Simulation summary

[r²SCAN+rVV10 shifted to the HSE06 gap] C₂H₆N₆O₂ in Cc, #9: long-wavelength index of refraction = 1.78, clamped-ion dielectric permittivity ε(∞) = 3.18, real refractive index (589 nm) = 1.84, static electronic birefringence = 0.493, birefringence at 589 nm = 0.569, Abbe no. = 17
[r²SCAN+U shifted to the HSE06 gap] Ce(HCO₂)₃ in R3m, #160: long-wavelength index of refraction = 1.66, clamped-ion dielectric permittivity ε(∞) = 2.75, real refractive index (589 nm) = 1.67, static electronic birefringence = 0.013, birefringence at 589 nm = 0.016, Abbe no. = 62
[r²SCAN+U shifted to the HSE06 gap] Yb₂CoFeO₆ in C2/m, #12: long-wavelength index of refraction = 2.21, clamped-ion dielectric permittivity ε(∞) = 4.87, real refractive index (589 nm) = 2.29, static electronic birefringence = 0.046, birefringence at 589 nm = 0.073, Abbe no. = 18
[r²SCAN shifted to the HSE06 gap] Ca₃OSe₂ in C2/c, #15: long-wavelength index of refraction = 2.14, clamped-ion dielectric permittivity ε(∞) = 4.57, real refractive index (589 nm) = 2.23, static electronic birefringence = 0.037, birefringence at 589 nm = 0.048, Abbe no. = 17
[r²SCAN shifted to the HSE06 gap] Li2CaGeO4 in I-42m: long-wavelength index of refraction = 1.74, clamped-ion dielectric permittivity ε(∞) = 3.02, real refractive index (589 nm) = 1.76, static electronic birefringence = 0.012, birefringence at 589 nm = 0.014, Abbe no. = 53
[r²SCAN+rVV10 shifted to the HSE06 gap] Ca2SiSe4 in Ama2: long-wavelength index of refraction = 2.37, clamped-ion dielectric permittivity ε(∞) = 5.64, real refractive index (589 nm) = 2.50, static electronic birefringence = 0.049, birefringence at 589 nm = 0.054, Abbe no. = 15
[r²SCAN shifted to the HSE06 gap] SrCu(HF₂)F₄ in P1̄, #2: long-wavelength index of refraction = 1.57, clamped-ion dielectric permittivity ε(∞) = 2.46, real refractive index (589 nm) = 1.60, static electronic birefringence = 0.254, birefringence at 589 nm = 0.285, Abbe no. = 28
[r²SCAN+U shifted to the HSE06 gap] RbCoAsF₆ in P1, #1: long-wavelength index of refraction = 1.49, clamped-ion dielectric permittivity ε(∞) = 2.21, real refractive index (589 nm) = 1.50, static electronic birefringence = 0.034, birefringence at 589 nm = 0.037, Abbe no. = 52
[r²SCAN+rVV10 shifted to the HSE06 gap] PtAu₂F₆ in P2₁/c, #14: long-wavelength index of refraction = 2.23, clamped-ion dielectric permittivity ε(∞) = 4.97, real refractive index (589 nm) = 2.87, static electronic birefringence = 0.514, birefringence at 589 nm = 1.240, direct absorption onset at α = 1 μm⁻¹ = 2.13 eV
[r²SCAN shifted to the HSE06 gap] Sr2ZnS3 in Pnma: long-wavelength index of refraction = 2.20, clamped-ion dielectric permittivity ε(∞) = 4.85, real refractive index (589 nm) = 2.29, static electronic birefringence = 0.018, birefringence at 589 nm = 0.022, Abbe no. = 19
[r²SCAN+rVV10 shifted to the HSE06 gap] K₃Ac₂PuSe₆ in C2/m, #12: long-wavelength index of refraction = 2.07, clamped-ion dielectric permittivity ε(∞) = 4.29, real refractive index (589 nm) = 2.14, static electronic birefringence = 0.111, birefringence at 589 nm = 0.133, Abbe no. = 21
[r²SCAN shifted to the HSE06 gap] Ba₅Hf₂N₆ in P1̄, #2: long-wavelength index of refraction = 2.45, clamped-ion dielectric permittivity ε(∞) = 5.98, real refractive index (589 nm) = 2.64, static electronic birefringence = 0.079, birefringence at 589 nm = 0.109, direct absorption onset at α = 1 μm⁻¹ = 2.67 eV
[r²SCAN shifted to the HSE06 gap] K3PbCd2F9 in P-3m1: long-wavelength index of refraction = 1.53, clamped-ion dielectric permittivity ε(∞) = 2.33, real refractive index (589 nm) = 1.55, static electronic birefringence = 0.016, birefringence at 589 nm = 0.015, Abbe no. = 38
[r²SCAN+rVV10 shifted to the HSE06 gap] Sr₂ScO₃Br in P4/nmm, #129: long-wavelength index of refraction = 1.90, clamped-ion dielectric permittivity ε(∞) = 3.60, real refractive index (589 nm) = 1.93, static electronic birefringence = 0.022, birefringence at 589 nm = 0.024, Abbe no. = 40
[r²SCAN+U shifted to the HSE06 gap] YCrSnO₆ in Cc, #9: long-wavelength index of refraction = 2.46, clamped-ion dielectric permittivity ε(∞) = 6.07, real refractive index (589 nm) = 3.18, static electronic birefringence = 0.124, birefringence at 589 nm = 0.530, direct absorption onset at α = 1 μm⁻¹ = 1.83 eV
[r²SCAN+U+rVV10 shifted to the HSE06 gap] MgV₂Cl₆ in C2/m, #12: long-wavelength index of refraction = 1.81, clamped-ion dielectric permittivity ε(∞) = 3.27, real refractive index (589 nm) = 1.84, static electronic birefringence = 0.059, birefringence at 589 nm = 0.066, Abbe no. = 43
[r²SCAN shifted to the HSE06 gap] LaTaO₄ in P2/c, #13: long-wavelength index of refraction = 2.04, clamped-ion dielectric permittivity ε(∞) = 4.14, real refractive index (589 nm) = 2.07, static electronic birefringence = 0.122, birefringence at 589 nm = 0.134, Abbe no. = 41 [expt.: LaTaO4 (monoclinic P21/c): electronic permittivity 4.63 (ceramic, 300 K, infrared reflectivity fit)]
[r²SCAN shifted to the HSE06 gap] Ca₂NI in P6₃/mmc, #194: long-wavelength index of refraction = 2.23, clamped-ion dielectric permittivity ε(∞) = 4.99, real refractive index (589 nm) = 2.35, static electronic birefringence = 0.063, birefringence at 589 nm = 0.079, Abbe no. = 14
[r²SCAN+rVV10 shifted to the HSE06 gap] Cd₂PCl in I4̄2d, #122: long-wavelength index of refraction = 2.36, clamped-ion dielectric permittivity ε(∞) = 5.59, real refractive index (589 nm) = 2.71, static electronic birefringence = 0.108, birefringence at 589 nm = 0.100, direct absorption onset at α = 1 μm⁻¹ = 2.07 eV
[r²SCAN shifted to the HSE06 gap] cubic SnWO₄: long-wavelength index of refraction = 2.06, clamped-ion dielectric permittivity ε(∞) = 4.23, real refractive index (589 nm) = 2.12, Abbe no. = 24, direct absorption onset at α = 1 μm⁻¹ = 4.74 eV, calculated onset energy in excess of the band gap Eg = 0.02 eV
[r²SCAN+rVV10 shifted to the HSE06 gap] Fr₂PoBr₆ in Fm3̄m, #225: long-wavelength index of refraction = 2.11, clamped-ion dielectric permittivity ε(∞) = 4.47, real refractive index (589 nm) = 2.24, Abbe no. = 11, direct absorption onset at α = 1 μm⁻¹ = 3.47 eV, calculated onset energy in excess of the band gap Eg = 0.27 eV
[r²SCAN shifted to the HSE06 gap] CsSiBO₄ in Pna2₁, #33: long-wavelength index of refraction = 1.65, clamped-ion dielectric permittivity ε(∞) = 2.71, real refractive index (589 nm) = 1.66, static electronic birefringence = 0.001, birefringence at 589 nm = 0.002, Abbe no. = 80
[r²SCAN shifted to the HSE06 gap] InO(OH) in P2₁3, #198: long-wavelength index of refraction = 1.94, clamped-ion dielectric permittivity ε(∞) = 3.78, real refractive index (589 nm) = 1.99, Abbe no. = 27, direct absorption onset at α = 1 μm⁻¹ = 3.53 eV, calculated onset energy in excess of the band gap Eg = 0.17 eV
[r²SCAN shifted to the HSE06 gap] Li₄PtHfO₆ in C2, #5: long-wavelength index of refraction = 2.07, clamped-ion dielectric permittivity ε(∞) = 4.30, real refractive index (589 nm) = 2.13, static electronic birefringence = 0.094, birefringence at 589 nm = 0.106, Abbe no. = 28
[r²SCAN+rVV10 shifted to the HSE06 gap] GeSb₂Te₄ in R3m, #160: long-wavelength index of refraction = 6.74, clamped-ion dielectric permittivity ε(∞) = 45.4, real refractive index (589 nm) = 5.03, static electronic birefringence = 0.874, birefringence at 589 nm = 1.891, direct absorption onset at α = 1 μm⁻¹ = 0.44 eV [expt.: GeSb2Te4 (rock salt, Fm-3m): refractive index 3.6 (film, at 650 nm)]
[r²SCAN+rVV10 shifted to the HSE06 gap] starkeyite (MgSO₄·4H₂O): long-wavelength index of refraction = 1.51, clamped-ion dielectric permittivity ε(∞) = 2.29, real refractive index (589 nm) = 1.52, static electronic birefringence = 0.015, birefringence at 589 nm = 0.015, Abbe no. = 90 [expt.: refractive index 1.49 (leonhardtite (starkeyite), at 589 nm, least principal value)]
[r²SCAN+rVV10 shifted to the HSE06 gap] C6O10N10F2 in P21/c: long-wavelength index of refraction = 1.75, clamped-ion dielectric permittivity ε(∞) = 3.05, real refractive index (589 nm) = 1.79, static electronic birefringence = 0.175, birefringence at 589 nm = 0.208, Abbe no. = 21
[r²SCAN shifted to the HSE06 gap] Ca₂AlRhO₅ in Cmc2₁, #36: long-wavelength index of refraction = 2.06, clamped-ion dielectric permittivity ε(∞) = 4.26, real refractive index (589 nm) = 2.13, static electronic birefringence = 0.162, birefringence at 589 nm = 0.193, Abbe no. = 21
[r²SCAN+rVV10 shifted to the HSE06 gap] RbLiHgSe2 in I-4m2: long-wavelength index of refraction = 2.44, clamped-ion dielectric permittivity ε(∞) = 5.96, real refractive index (589 nm) = 2.74, static electronic birefringence = 0.021, birefringence at 589 nm = 0.062, direct absorption onset at α = 1 μm⁻¹ = 1.66 eV
[r²SCAN+rVV10 shifted to the HSE06 gap] C₁₆H₁₄CdN₆S₄ in P1̄, #2: long-wavelength index of refraction = 1.83, clamped-ion dielectric permittivity ε(∞) = 3.34, real refractive index (589 nm) = 1.88, static electronic birefringence = 0.273, birefringence at 589 nm = 0.301, Abbe no. = 22
[r²SCAN shifted to the HSE06 gap] Cs2K2IrO4 in C2/m: long-wavelength index of refraction = 1.91, clamped-ion dielectric permittivity ε(∞) = 3.63, real refractive index (589 nm) = 2.00, static electronic birefringence = 0.226, birefringence at 589 nm = 0.273, direct absorption onset at α = 1 μm⁻¹ = 2.40 eV
[r²SCAN shifted to the HSE06 gap] Cs2Cu3ZrF12 in P21/m: long-wavelength index of refraction = 1.51, clamped-ion dielectric permittivity ε(∞) = 2.29, real refractive index (589 nm) = 1.53, static electronic birefringence = 0.072, birefringence at 589 nm = 0.081, Abbe no. = 55